Simulation summary

DFT (LDA) predicts that Al<sub>3</sub>RhS<sub>6</sub> (R-3) (-0.8% [0001] uniaxial strain) has a volume of 16.9 Å³/atom.
rVV10 predicts that Ga<sub>3</sub>BP<sub>4</sub> (R3m) (+1% [0001] uniaxial strain) has a volume of 18.9 Å³/atom.
DFT-PBEsol gives Ga<sub>5</sub>AsSb<sub>4</sub> (Imm2) a volume of 27.3 Å³/atom.
DFT (LDA) gives CaSbO<sub>2</sub>Cl (P2<sub>1</sub>/m) a volume of 18.2 Å³/atom.
CHGNet 0.3.0 (machine-learned potential) predicts that MnScAsO (P4/nmm) has a volume of 15.7 Å³/atom.
rSCAN predicts that Ti<sub>3</sub>SiC (Pm-3m) has a volume of 13.9 Å³/atom.
DFT-HSE06 gives AgZn<sub>2</sub>W (P4/mmm) a volume of 15.3 Å³/atom.
rVV10 predicts that K<sub>2</sub>SrO<sub>2</sub> (C2/m) has a volume of 22.9 Å³/atom.
DFT-r2SCAN gives Cd<sub>5</sub>Se<sub>3</sub>Te<sub>2</sub> (R3m) (-1.5% [0001] uniaxial strain) a volume of 31.1 Å³/atom.
r2SCAN+rVV10 predicts that Cd<sub>2</sub>Ge<sub>2</sub>P<sub>3</sub>Sb (C2) has a volume of 24.2 Å³/atom.
SevenNet-l3i5 (machine-learned potential) gives Ca3AuSn2 (P4/mmm) a volume of 26.9 Å³/atom.
DFT-r2SCAN gives β1-AlCu<sub>3</sub> (+0.75% [111] uniaxial strain) a volume of 12.1 Å³/atom.
rev-vdW-DF2 gives Ga<sub>2</sub>SeS (R3m) a volume of 23.2 Å³/atom.
PET-OMat-S (machine-learned potential) gives Mo3TiC2Ge2 (P3m1) a volume of 13.3 Å³/atom.
DFT (LDA) gives Zn<sub>3</sub>MgS<sub>3</sub>Se (R3m) a volume of 20.3 Å³/atom.
PBEsol+D3 predicts that Mg<sub>2</sub>Li<sub>2</sub>SbP (P4mm) has a volume of 20.6 Å³/atom.
PET-MAD-S 1.6 (machine-learned potential) predicts that AlAg<sub>2</sub>SrGe (C2) has a volume of 21.7 Å³/atom.
BLYP predicts that Sc2SnSe4 (C2/m) has a volume of 28.6 Å³/atom.
DFT-PBEsol predicts that TaAs (I41md) has a volume of 17.0 Å³/atom.
DFT-r2SCAN predicts that ZnHgMg<sub>2</sub>Te<sub>4</sub> (Pmm2) (+1.6% (100) biaxial strain) has a volume of 33.5 Å³/atom.
PET-OMat-S (machine-learned potential) predicts that YSbO<sub>3</sub> (R3m) has a volume of 18.2 Å³/atom.
optB86b-vdW gives Sr2CuO4 (I4/mmm) a volume of 13.1 Å³/atom.
DFT-PBEsol gives L12 PbPt<sub>3</sub> (Pm-3m) a volume of 16.8 Å³/atom. When it is measured, the volume is 16.71 Å³/atom (diffraction).
DFT-HSE06 predicts that A15 PtCr<sub>3</sub> (at 3 GPa) has a volume of 12.1 Å³/atom. As measured, PtCr3 (Pm-3n) at ambient pressure has a volume of 13.03 Å³/atom (diffraction).
DFT-HSE06 gives V<sub>2</sub>TiZrO<sub>8</sub> (P1) a volume of 10.5 Å³/atom.
optB88-vdW gives InZnAg<sub>2</sub> (I-4m2) a volume of 19.0 Å³/atom.
rev-vdW-DF2 gives 2H-WSe<sub>2</sub> (P6<sub>3</sub>/mmc) (+1% [11-20] uniaxial strain) a volume of 20.7 Å³/atom. Experimentally, unstrained WSe2 (P63/mmc) has a volume of 20.15 Å³/atom (diffraction).
SevenNet-l3i5+D3(BJ) (machine-learned potential) gives CsNa2LaI6 (R3) a volume of 43.4 Å³/atom.
HISS gives Al<sub>4</sub>AgNiIr<sub>2</sub> (Cmmm) a volume of 13.5 Å³/atom.
MACE-MPA-0 (machine-learned potential) predicts that Al<sub>2</sub>TiSr<sub>3</sub>O<sub>9</sub> (P-3m1) (-1% (0001) biaxial strain) has a volume of 11.5 Å³/atom.
DFT-HSE06 predicts that SrAgBr6 (P-1) has a volume of 38.1 Å³/atom.
DFT-PBEsol gives AgGeSb (P6<sub>3</sub>mc) a volume of 22.4 Å³/atom.